Calculated properties

At the DFT-r2SCAN level, orthorhombic FeCaSrBaO5 (Imm2, no. 44) (at 8 GPa) (remark: doubtful: the cell isn't fully relaxed) shows a volume of 13.1 Å³/atom.
At the PET-OMat-S (machine-learned potential) level, monoclinic Ge5C3 (Cm, no. 8) shows a volume of 14.8 Å³/atom.
According to rVV10, trigonal ordered AgGaS1.5Te0.5 (P3m1, no. 156) has a volume of 24.8 Å³/atom.
At the DFT-HSE06 level, InGaAl2N3As (Pm) shows a volume of 14.3 Å³/atom.
According to DFT-PBEsol, orthorhombic AuRb4I3 (Cmmm, no. 65) (at 4 GPa) has a volume of 37.7 Å³/atom.
At the SevenNet-0+D3(BJ) (machine-learned potential) level, orthorhombic TaBiBa4O8 (Cmmm, no. 65) shows a volume of 18.1 Å³/atom.
At the HISS+SOC level, trigonal HgNaKF6 (P312, no. 149) shows a volume of 18.1 Å³/atom.
At the DFT-PBEsol level, tetragonal Rh3Nb2Mn (P4/mmm, no. 123) (remark: not the ground state) shows a volume of 14.7 Å³/atom.
According to MACE-MPA-0 (machine-learned potential), tetragonal ZrVCN (P4/nmm, no. 129) has a volume of 11.0 Å³/atom.
At the DFT-r2SCAN level, MgCuZnCdSe4 (I-4) shows a volume of 24.4 Å³/atom.
At the r2SCAN+SOC level, tetragonal AlNbSc2C (P4/mmm, no. 123) shows a volume of 17.1 Å³/atom.
At the CAM-B3LYP level, CsSrBiBr6 (P312) shows a volume of 46.8 Å³/atom.
At the DFT-r2SCAN level, orthorhombic ordered Ga0.5Al0.5P0.5Sb0.5 (Pmm2, no. 25) (+2% biaxial strain in the (010) plane) shows a volume of 25.2 Å³/atom.
At the MACE-MPA-0 (machine-learned potential) level, monoclinic AlY2Cu3O6 (C2/m, no. 12) shows a volume of 13.7 Å³/atom.
According to N12, monoclinic Li3H3P2 (Pm, no. 6) has a volume of 13.9 Å³/atom.
At the rev-vdW-DF2 level, chalcopyrite CdGeAs2 (I-42d) (at 2 GPa) shows a volume of 25.6 Å³/atom.
At the SCAN+rVV10 level, trigonal ordered Ga0.75Al0.25P0.25As0.75 (P3m1, no. 156) shows a volume of 22.0 Å³/atom.
According to DFT-PBEsol, BaBiPO6 (P312) has a volume of 14.5 Å³/atom.
At the DFT-PBEsol level, monoclinic Al2Ag2Mg (C2/m, no. 12) (+2.4% biaxial strain in the (001) plane) shows a volume of 17.5 Å³/atom.
According to MACE-MPA-0 (machine-learned potential), rhombohedral ordered Ga0.5Al1.5PBi (R3m, no. 160) has a volume of 26.3 Å³/atom.
According to DFT-PBEsol, rhombohedral NiCoLa2O6 (R-3, no. 148) (remark: doubtful) has a volume of 11.0 Å³/atom.
According to DFT-HSE06, SrCo2B2N (I4/mmm) (at 5 GPa) has a volume of 10.5 Å³/atom.
At the DFT (LDA) level, cubic AuBa2Sb (Fm-3m, no. 225) (+3% biaxial strain in the (001) plane) shows a volume of 33.7 Å³/atom.
In the lab, unstrained AlAs (F-43m) shows a volume of 22.67 Å³/atom (diffraction). At the GFN1-xTB (tight binding) level, NiAs-type AlAs (+1.2% biaxial strain in the (0001) plane) (remark: doubtful: it relaxed to a cell whose proportions differ from the given one's by over 8%) shows a volume of 17.0 Å³/atom.